First-principles data

Ag3LaSb2 (P-3m1) / WC (remark: doubtful: it includes the strain energy of another functional's geometry) / heat of formation: -0.42 eV/atom
Fr2Pd2Br3Cl3 (R-3m) / r2SCAN meta-GGA / heat of formation: -1.23 eV/atom
Lu2La2SiGeO (Cmcm) / BEEF-vdW (remark: doubtful: it includes the strain energy of another functional's geometry) / heat of formation: -1.37 eV/atom
AuPt5 (P4/mmm) / vdW-DF-cx / heat of formation: 0.03 eV/atom
CrHf4N5 (R-3m) / PET-OMat-S (machine-learned potential) / heat of formation: -1.54 eV/atom
Mo2Ta (Cmmm) / SevenNet-l3i5 (machine-learned potential) / heat of formation: -0.19 eV/atom
AlHBrI (P-3m1) / MS-B86bl (remark: doubtful: it includes the strain energy of another functional's geometry) / heat of formation: -0.04 eV/atom
SnPb2S3 (I4/mmm) / DFT (PBEsol) / heat of formation: -0.53 eV/atom
zinc hexafluorozirconate (ZnZrF6) (P-31c) / DFT (PBEsol) / heat of formation: -3.20 eV/atom
Co5VMo4 (P4/mmm) / MACE-MPA-0 (machine-learned potential) / heat of formation: 0.02 eV/atom
Al12NbTi3 (Im-3m) / SevenNet-0 (machine-learned potential) / heat of formation: -0.47 eV/atom
Mg5Hg3S7Se (P3m1) / DFT (PBEsol) / heat of formation: -0.92 eV/atom
GaIn4N5 (I-4m2) / vdW-DF-C09 (remark: doubtful: it includes the strain energy of another functional's geometry) / heat of formation: -0.26 eV/atom
C12H10CuN12 (P-1) / MACE-MPA-0 (machine-learned potential) (remark: doubtful: it includes the strain energy of another functional's geometry) / heat of formation: -0.01 eV/atom
ZnFeBa2N (P4/mmm) / SCAN+rVV10 (remark: not the ground state; doubtful) / heat of formation: -0.22 eV/atom
SnNS3 (R-3) / r²SCAN+rVV10 / heat of formation: 0.20 eV/atom
HfVS3Se (Pm) / DFT-LDA (remark: doubtful: it includes the strain energy of another functional's geometry) / heat of formation: -1.18 eV/atom
NiRuW2 (P4/mmm) / DFT-LDA / heat of formation: -0.01 eV/atom
Cu2ZnSnS4 (Pmc21) / optB88-vdW (remark: doubtful: it includes the strain energy of another functional's geometry) / heat of formation: -0.54 eV/atom [measured: Cu2ZnSnS4 (I-4): formation enthalpy = -468 kJ/mol (at 298 K, by reaction calorimetry from simple sulphides)]
Ni5Co5Fe2 (C2/m) / DFT (PBEsol) / heat of formation: -0.02 eV/atom
Cu2AgCo (Pmm2) / r²SCAN+rVV10 (remark: doubtful: it includes the strain energy of another functional's geometry) / heat of formation: 0.22 eV/atom
magnesium zirconate (MgZrO3) (P4mm) / DFT (PBEsol) / heat of formation: -2.87 eV/atom
In2TaZr3C2 (P3m1) / HSE06 hybrid DFT / heat of formation: -0.78 eV/atom
Ir7Fe (Fm-3m) / SevenNet-0 (machine-learned potential) / heat of formation: 0.01 eV/atom